Ca2Mn2CuO5 (space group Cmmm)
functional: PBE+U
average volume per atom: 13.0 Å³ per atom

HfZr<sub>2</sub>SnO<sub>8</sub> (space group Amm2)
functional: MACE-MPA-0 (machine-learned potential)
lowest optical phonon frequency at Γ (imaginary shown as negative): -55.81 cm⁻¹

CsRbTeI<sub>6</sub> (space group F-43m), uniaxially strained by +3% along [001]
functional: HSE06
calculated E<sub>g</sub>^dir: 2.194 eV

In3GaS4 (space group Cm)
functional: PET-OMAD-S+D3(BJ) (machine-learned potential)
remark: without LO-TO splitting
ω<sub>max</sub>(Γ): 336 cm⁻¹

ZrHf<sub>4</sub>Nb<sub>3</sub>N<sub>8</sub> (space group R3m), pressure: 10 GPa
functional: LDA
average volume per atom: 10.6 Å³ per atom

GaAlO<sub>3</sub> (space group Cm)
functional: HSE06@PBE
calculated band-gap energy: 4.67 eV
observed: GaAlO3 (alloy, R-3c): band gap = 6.45 eV (film, XPS energy-loss onset)

Na<sub>3</sub>AuH<sub>4</sub>O<sub>4</sub> (space group Cm)
functional: PBE+D3(BJ)
remark: doubtful: it includes the strain energy of another functional's geometry
ΔH<sub>f</sub>: -1.04 eV atom⁻¹

Zn<sub>3</sub>S<sub>2</sub>Se (space group C222), uniaxially strained by +1.2% along [010]
functional: HSE06@PBE
calculated band-gap energy: 1.91 eV